tetragonal Cr5Rh (P4/mmm)
functional: r²SCAN
highest magnetic moment on any atom: 2.63 μ_B
saturation magnetisation μ_0M_s: 0.46 T
magnitude of the spin polarisation of the Fermi-level density of states: 84 %

monoclinic Y5Pd2 (C2/c)
functional: r²SCAN
remark: the magnetic order is undecided
highest magnetic moment on any atom: 0.03 μ_B
saturation magnetisation μ_0M_s: 0.02 T
magnitude of the spin polarisation of the Fermi-level density of states: 12 %
E(lowest non-FM order) − E(FM): 2 meV per magnetic atom

tetragonal Nb2Te (P4/nmm)
functional: r²SCAN
remark: the magnetic order is undecided
highest magnetic moment on any atom: 0.06 μ_B
saturation magnetisation μ_0M_s: 0.01 T
magnitude of the spin polarisation of the Fermi-level density of states: 13 %
E(lowest non-FM order) − E(FM): 0.0 meV per magnetic atom

perovskite potassium nickel trifluoride (Pm-3m)
functional: r²SCAN
highest magnetic moment on any atom: 1.68 μ_B
saturation magnetisation μ_0M_s: 0.00 T
E(lowest non-FM order) − E(FM): -113 meV per magnetic atom
lab value: ordered moment 1.9 μB (perovskite, for Ni, neutron diffraction)

triclinic Li4FeNbW2O12 (P1)
functional: r2SCAN+U
highest magnetic moment on any atom: 3.94 μ_B
saturation magnetisation μ_0M_s: 0.00 T
E(lowest non-FM order) − E(FM): -12 meV per magnetic atom

triclinic ordered CaLaFeSn0.875Si0.125O6 (P1)
functional: r2SCAN+U
highest magnetic moment on any atom: 4.01 μ_B
saturation magnetisation μ_0M_s: 0.00 T
E(lowest non-FM order) − E(FM): -20 meV per magnetic atom

orthorhombic TiFe14Ga (Cmmm)
functional: r²SCAN
highest magnetic moment on any atom: 2.82 μ_B
saturation magnetisation μ_0M_s: 2.07 T
magnitude of the spin polarisation of the Fermi-level density of states: 28 %

cubic Sc4NiCd (F-43m)
functional: r²SCAN
remark: the magnetic order is undecided
highest magnetic moment on any atom: 0.19 μ_B
saturation magnetisation μ_0M_s: 0.10 T
magnitude of the spin polarisation of the Fermi-level density of states: 20 %

monoclinic lead cobalt tungstate (C2/m)
functional: r2SCAN+U
highest magnetic moment on any atom: 2.64 μ_B
saturation magnetisation μ_0M_s: 0.00 T
E(lowest non-FM order) − E(FM): -7 meV per magnetic atom

rhombohedral Co2Ir3 (R-3m)
functional: r²SCAN
highest magnetic moment on any atom: 2.01 μ_B
saturation magnetisation μ_0M_s: 0.00 T
magnitude of the spin polarisation of the Fermi-level density of states: 0.00 %
E(lowest non-FM order) − E(FM): -32 meV per magnetic atom

CuCrO2 (R-3m)
functional: r2SCAN+U+rVV10
highest magnetic moment on any atom: 2.42 μ_B
saturation magnetisation μ_0M_s: 0.00 T
E(lowest non-FM order) − E(FM): -10 meV per magnetic atom
lab value: ordered moment 2.8 μB (for Cr, give or take 0.2, the largest moment of an elliptical helix, at 5 K, by neutron diffraction, on a single crystal)

monoclinic BaGd2Si3O10 (P21/m)
functional: r²SCAN
highest magnetic moment on any atom: 6.84 μ_B
saturation magnetisation μ_0M_s: 0.00 T
E(lowest non-FM order) − E(FM): -1 meV per magnetic atom

monoclinic HfVO4 (P2/c)
functional: r2SCAN+U
highest magnetic moment on any atom: 0.78 μ_B
saturation magnetisation μ_0M_s: 0.00 T
E(lowest non-FM order) − E(FM): -1 meV per magnetic atom

EuIr4In2Ge4 (I-42m)
functional: r²SCAN
highest magnetic moment on any atom: 6.80 μ_B
saturation magnetisation μ_0M_s: 0.00 T
E(lowest non-FM order) − E(FM): -5 meV per magnetic atom

rhombohedral Li3MgMnN3 (R-3)
functional: r²SCAN
highest magnetic moment on any atom: 1.51 μ_B
saturation magnetisation μ_0M_s: 0.00 T
E(lowest non-FM order) − E(FM): -110 meV per magnetic atom

triclinic Cu20TaO12(AsO4)7 (P1)
functional: r2SCAN+U
highest magnetic moment on any atom: 0.70 μ_B
saturation magnetisation μ_0M_s: 0.00 T
E(lowest non-FM order) − E(FM): -10 meV per magnetic atom

trigonal Mg2Mn2Nb2O9 (P-3c1)
functional: HSE
highest magnetic moment on any atom: 4.20 μ_B
saturation magnetisation μ_0M_s: 0.00 T
E(lowest non-FM order) − E(FM): -39 meV per magnetic atom

rhombohedral Cs2Au3Sn2 (R-3m)
functional: r²SCAN
highest magnetic moment on any atom: 0.29 μ_B
saturation magnetisation μ_0M_s: 0.00 T
magnitude of the spin polarisation of the Fermi-level density of states: 0.00 %
E(lowest non-FM order) − E(FM): -8 meV per magnetic atom

trigonal Ti2WO6 (P-31m)
functional: r²SCAN
highest magnetic moment on any atom: 0.54 μ_B
saturation magnetisation μ_0M_s: 0.25 T
magnitude of the spin polarisation of the Fermi-level density of states: 97 %
E(lowest non-FM order) − E(FM): 38 meV per magnetic atom

orthorhombic ZnMn11O16 (C222)
functional: r2SCAN+U
remark: the magnetic order is undecided
highest magnetic moment on any atom: 4.04 μ_B
saturation magnetisation μ_0M_s: 0.19 T
E(lowest non-FM order) − E(FM): -44 meV per magnetic atom

triclinic Sr7CuRu8F48 (P1)
functional: r²SCAN
remark: the magnetic order is undecided
highest magnetic moment on any atom: 1.19 μ_B
saturation magnetisation μ_0M_s: 0.07 T
E(lowest non-FM order) − E(FM): 0.0 meV per magnetic atom

NaFeO2 (P41212)
functional: HSE
highest magnetic moment on any atom: 3.74 μ_B
saturation magnetisation μ_0M_s: 0.00 T
E(lowest non-FM order) − E(FM): -289 meV per magnetic atom
lab value: NaFeO2 (R-3m): saturation moment per atom 1.25 μB (in a saturating field, pulsed-field magnetization to 25 T); NaFeO2 (β, Pna21): ordered moment 4.2 μB (for Fe, 290 K)

triclinic Y7Al24VO48 (P1)
functional: r²SCAN
remark: the magnetic order is undecided
highest magnetic moment on any atom: 1.57 μ_B
saturation magnetisation μ_0M_s: 0.03 T
E(lowest non-FM order) − E(FM): 0.0 meV per magnetic atom

trigonal Co2SbO6 (P-31m)
functional: r2SCAN+rVV10
highest magnetic moment on any atom: 0.30 μ_B
saturation magnetisation μ_0M_s: 0.14 T
magnitude of the spin polarisation of the Fermi-level density of states: 100 %
E(lowest non-FM order) − E(FM): 10 meV per magnetic atom

rutile iron(II) fluoride
functional: r2SCAN+U
highest magnetic moment on any atom: 3.45 μ_B
saturation magnetisation μ_0M_s: 0.00 T
E(lowest non-FM order) − E(FM): -19 meV per magnetic atom
lab value: ordered moment 4.05 μB (for Fe, at a low temperature); FeF2 (amorphous): saturation moment per atom 1.3 μB (film, approximate; saturated at high field, below 21 K, magnetization)

Sr8Zr7WO24 (P-1)
functional: r2SCAN0
highest magnetic moment on any atom: 0.89 μ_B
saturation magnetisation μ_0M_s: 0.00 T
E(lowest non-FM order) − E(FM): -4 meV per magnetic atom

tetragonal Zr8TaSi7O32 (I-4)
functional: PBE0
remark: the magnetic order is undecided
highest magnetic moment on any atom: 0.30 μ_B
saturation magnetisation μ_0M_s: 0.02 T

triclinic SrY7Mo8F48 (P-1)
functional: r2SCAN+U
remark: the magnetic order is undecided
highest magnetic moment on any atom: 1.75 μ_B
saturation magnetisation μ_0M_s: 0.11 T
magnitude of the spin polarisation of the Fermi-level density of states: 100 %
E(lowest non-FM order) − E(FM): -1 meV per magnetic atom

tetragonal Ti2RuAl (P4/mmm)
functional: r²SCAN
remark: the magnetic order is undecided
highest magnetic moment on any atom: 0.18 μ_B
saturation magnetisation μ_0M_s: 0.00 T
magnitude of the spin polarisation of the Fermi-level density of states: 0.00 %
E(lowest non-FM order) − E(FM): -2 meV per magnetic atom

tetragonal La4Bi2O (I4mm)
functional: r2SCAN+rVV10
highest magnetic moment on any atom: 0.31 μ_B
saturation magnetisation μ_0M_s: 0.09 T
magnitude of the spin polarisation of the Fermi-level density of states: 35 %

hexagonal Fe3GaSn2 (P6/mmm)
functional: r²SCAN
highest magnetic moment on any atom: 2.47 μ_B
saturation magnetisation μ_0M_s: 0.00 T
magnitude of the spin polarisation of the Fermi-level density of states: 0.00 %
E(lowest non-FM order) − E(FM): -16 meV per magnetic atom

hexagonal Nb2PdBe3 (P63/mmc)
functional: r²SCAN
remark: the magnetic order is undecided
highest magnetic moment on any atom: 0.19 μ_B
saturation magnetisation μ_0M_s: 0.00 T
magnitude of the spin polarisation of the Fermi-level density of states: 0.00 %
E(lowest non-FM order) − E(FM): -3 meV per magnetic atom